Computed values

Compound & Symmetry & Theory & Volume [Å³ per atom] & measured \\
\hline
Y$_{12}$Fe$_{6}$Zn & #204 & DFT-r2SCAN & 24.7 & - \\
Ca$_{2}$LaIn & #123 & DFT-r2SCAN & 33.2 & - \\
TiW$_{3}$ & #225 & DFT-r2SCAN & 15.8 & - \\
SrLa$_{3}$Bi$_{4}$ & #13 & r2SCAN+rVV10 & 37.0 & - \\
RbLuNiO$_{3}$ & #63 & r2SCAN+U & 16.4 & - \\
MnFe$_{2}$Ir$_{5}$ & #55 & DFT-r2SCAN & 13.6 & - \\
Ag$_{2}$O(SO$_{4}$) & #12 & DFT-r2SCAN & 14.7 & - \\
Ba$_{2}$Sr$_{2}$Sn$_{15}$ & #166 & DFT-r2SCAN & 31.2 & - \\
VCrCo$_{2}$ & #123 & DFT-r2SCAN & 11.8 & - \\
CsTlCo2Br8 & P-1 & r2SCAN+U+rVV10 & 34.0 & - \\
FrRbSb$_{3}$ & #69 & r2SCAN+rVV10 & 45.5 & - \\
ScNiAl & #62 & DFT-r2SCAN & 15.8 & - \\
Pd$_{9}$Cu$_{2}$In & #123 & DFT-r2SCAN & 14.7 & - \\
ytterbium(II) bromide & #60 & r2SCAN+rVV10 & 31.7 & YbBr2 (Pnnm): volume 33.46 Å³/atom (diffraction) \\
Rb$_{8}$O$_{3}$F$_{2}$ & #12 & r2SCAN+rVV10 & 28.0 & - \\
C$_{18}$H$_{18}$Cl$_{2}$O & #2 & r2SCAN+rVV10 & 9.5 & - \\
Sc$_{2}$Mg$_{3}$Hf$_{2}$ & #65 & DFT-r2SCAN & 23.4 & - \\
Na$_{6}$SeO$_{6}$ & #148 & DFT-r2SCAN & 12.3 & - \\
C$_{7}$H$_{4}$O$_{3}$S & #14 & r2SCAN+rVV10 & 10.7 & - \\
Ca3Au2Zn9 & Immm & DFT-r2SCAN & 18.4 & - \\
Th6RuTe2 & P-62m & r2SCAN+rVV10 & 28.5 & - \\
CsU$_{2}$O$_{6}$ & #2 & r2SCAN+U & 18.5 & CsU2O6 (R-3): volume 18.29 Å³/atom (diffraction) \\
Li$_{2}$CdZrF$_{8}$ & #82 & DFT-r2SCAN & 11.3 & - \\
Y$_{3}$Pd$_{2}$Zn$_{7}$ & #166 & DFT-r2SCAN & 17.9 & - \\
MoMnNi$_{14}$ & #123 & DFT-r2SCAN & 11.0 & - \\
RaCoO$_{3}$ & #194 & r2SCAN+U & 14.0 & - \\
LiTl$_{2}$CuTe$_{2}$ & #72 & r2SCAN+rVV10 & 27.0 & - \\
NaPtF$_{6}$ & #148 & DFT-r2SCAN & 14.2 & - \\
Ba$_{6}$Bi$_{2}$Al$_{12}$O$_{27}$ & #146 & DFT-r2SCAN & 15.1 & - \\
Y$_{6}$IrBr$_{10}$ & #2 & r2SCAN+rVV10 & 30.9 & - \\
USb & Pm-3m & r2SCAN+rVV10 & 26.1 & USb (Fm-3m): volume 29.85 Å³/atom (diffraction) \\
NaH$_{2}$I$_{3}$ & #36 & r2SCAN+rVV10 & 30.9 & - \\